DFT results

PBEsol run on ZnTe finished: volume = 27.9 Å³ per atom [lab value: volume 28.22 Å³/atom (diffraction)]
r2SCAN run on WMo2Pt (P4/mmm) finished: C13 = 248.0 GPa, C33 = 372.0 GPa, C44 = 187.8 GPa, free-carrier plasma energy averaged over all directions = 7.544 eV, intraband plasma energy for polarisation parallel to the basal plane = 7.378 eV, unscreened plasma frequency along c = 7.866 eV
PBE run on NiAl (P4/mmm), on the lattice of NiZn finished: density of states within about 0.2 eV of the Fermi energy = 0.516 states/eV per atom, ⟨vF⟩ = 5.956 10⁵ m/s, largest local spin magnetic moment μ_spin = 0.000 μB
rev-vdW-DF2 run on D022 TaAl3 (I4/mmm), at 6 GPa finished: volume = 15.2 Å³ per atom [lab value: TaAl3 (I4/mmm) at ambient pressure: volume 15.75 Å³/atom (293 K, diffraction)]
r2SCAN+rVV10 run on CaAl2Si2-type BaCd2As2 (P-3m1) finished: volume = 27.3 Å³ per atom
PBEsol run on RhGa3 (Pm-3m) finished: E_f = -0.17 eV per atom [lab value: RhGa3 (P42/mnm): formation enthalpy -179.6 kJ/mol (powder, high-temperature direct synthesis calorimetry)]
r2SCAN+SOC run on Hf2ZrCN2 (P3m1) finished: computed band gap Eg = 0.00 eV
r2SCAN run on Cu (Fm-3m), +2% uniaxial strain along [111] finished: computed band gap Eg = 0.00 eV [lab value: unstrained Cu (Fm-3m): band gap 0 eV (a metal, no gap)]
SevenNet-0 (machine-learned potential) run on TiNbMoRu (F-43m) (remark: without LO-TO splitting) finished: maximum zone-center phonon frequency (no LO-TO splitting) = 148 1/cm
PBE run on Nb2TaCN2 (P3m1) finished: E_f = -0.88 eV per atom
GFN1-xTB (tight binding) run on InP, +2% biaxial strain in the (111) plane finished: energy relative to the unstrained structure = 7.865 meV atom⁻¹, average in-plane stress (tensile positive) = 2.334 GPa
RPBE run on kotulskite (PdTe) (P6_3/mmc) finished: density of states within about 0.2 eV of the Fermi energy = 0.488 states/eV per atom, ⟨vF⟩ = 6.050 10⁵ m/s
PBEsol run on Si, at 6 GPa finished: lattice parameter a = 5.333 Å, crystal density = 2.459 g/cm^3, average nearest-neighbour interatomic distance = 2.309 Å, d_min(Si–first shell) = 2.309 Å, d_max from Si to its first coordination shell = 2.309 Å, relative change in volume ΔV/V0 = -5.514 % [lab value: Si (cubic (FCC lattice), Fd-3m) at ambient pressure: a = 5.431 Å; Si (cubic, Fd-3m) at ambient pressure: density 2.33 g/cm³ (298 K)]
PET-OMat-S (machine-learned potential) run on PdCuSn2 (P-3m1) finished: G_VRH = 21.20 GPa, Young's modulus E in the Hill approximation = 58.82 GPa, C11 = 102.7 GPa, C12 = 85.47 GPa, C13 = 69.72 GPa, C33 = 129.4 GPa
GFN1-xTB (tight binding) run on Ga2AlAs3 (I-4m2) finished: volume = 23.2 Å³ per atom
LDA run on cubic BaCl2 finished: hole eff. mass (directional harmonic avg.) = 1.056 m_e